Simulation summary

According to PBEsol, Al5GaP6 in #115 (at 3 GPa) has a volume per atom of 19.8 Å3/atom. According to r²SCAN+D3(BJ)-ATM, BaIn2Te4 in P4/nbm has a volume per atom of 37.8 Å3/atom. At the r2SCAN level, Sn2Ge3Se6 in #5 shows a volume per atom of 25.5 Å3/atom. According to EAM (force field), Mo4WTa in #65 has a volume per atom of 16.0 Å3/atom. According to r²SCAN+SOC, Mo2Ir in I4/mmm has a volume per atom of 15.2 Å3/atom. According to r²SCAN+D3(BJ)-ATM, Hg2BeTe3 in #36 has a volume per atom of 29.9 Å3/atom. At the LDA level, MgCd4S2Se3 in R3m (-1.5% uniaxial strain along [0001]) shows a volume per atom of 25.7 Å3/atom. According to r2SCAN, rhombohedral double perovskite BiBa2SbO6 has a volume per atom of 15.7 Å3/atom. Experiment gives BiBa2SbO6 (R-3) a volume of 15.66 Å³/atom (diffraction). At the HSE06 level, ZnPb2HgS4 in P-42m shows a volume per atom of 28.7 Å3/atom. According to HSEsol, VTi5C3 in #157 has a volume per atom of 12.3 Å3/atom. At the PET-MAD-S 1.6 (machine-learned potential) level, AgCuIn2S4 in I-4 (at 4 GPa) shows a volume per atom of 21.6 Å3/atom. According to r²SCAN+D3(BJ)-ATM, Ga2In2AsSb3 in #25 has a volume per atom of 29.9 Å3/atom.